Volume: theory against experiment

PrNiO3 (Pnma). Calculations give 11.66 Å³/atom with PBE+U, 11.26 Å³/atom with r²SCAN+U, 11.14 Å³/atom with r2SCAN meta-GGA and 11.46 Å³/atom with GGA-PBE. Experiment gives 11.09 Å³/atom (diffraction), 11.11 Å³/atom (diffraction), 11.08 Å³/atom (diffraction) and 11.09 Å³/atom (diffraction).

Rb2TcF6 (P-3m1). Calculations give 16.13 Å³/atom with GGA-PBEsol, 16.11 Å³/atom with PET-MAD-S 1.6 (machine-learned potential) and 16.38 Å³/atom with r2SCAN meta-GGA. In the lab it is 16.21 Å³/atom (200 K, diffraction).

C8H8Br2F2 (P21/c). Calculations give 10.76 Å³/atom with r²SCAN+rVV10. Experiment gives 11.61 Å³/atom (295 K, diffraction).

C6H12MnN8O4 (P-1). Calculations give 9.54 Å³/atom with r²SCAN+rVV10. In the lab it is 10.08 Å³/atom (293 K, diffraction).

K4OBr2 (I4/mmm). Calculations give 32.24 Å³/atom with MACE-MPA-0 (machine-learned potential), 31.21 Å³/atom with r2SCAN meta-GGA, 32.69 Å³/atom with GGA-PBE, 31.88 Å³/atom with HSE06 hybrid DFT, 28.54 Å³/atom with DFT-LDA, 30.58 Å³/atom with optB86b-vdW, 32.99 Å³/atom with SevenNet-0 (machine-learned potential) and 30.66 Å³/atom with GGA-PBEsol. Experiment gives 31.25 Å³/atom (diffraction).

C4H2N5NaO (P21/c). Calculations give 13.27 Å³/atom with r²SCAN+rVV10. Measurements give 13.81 Å³/atom (200 K, diffraction).

C10H8BiCl3N2 (P-1). Calculations give 12.97 Å³/atom with r²SCAN+rVV10. Experiment gives 13.24 Å³/atom (100 K, diffraction).

Yb3SnO (Pm-3m). Calculations give 21.72 Å³/atom with SevenNet-l3i5 (machine-learned potential), 21.5 Å³/atom with LAK, 21.16 Å³/atom with r²SCAN+rVV10, 20.22 Å³/atom with GGA-PBEsol and 22.12 Å³/atom with GGA-PBE. Measurements give 22.63 Å³/atom (diffraction).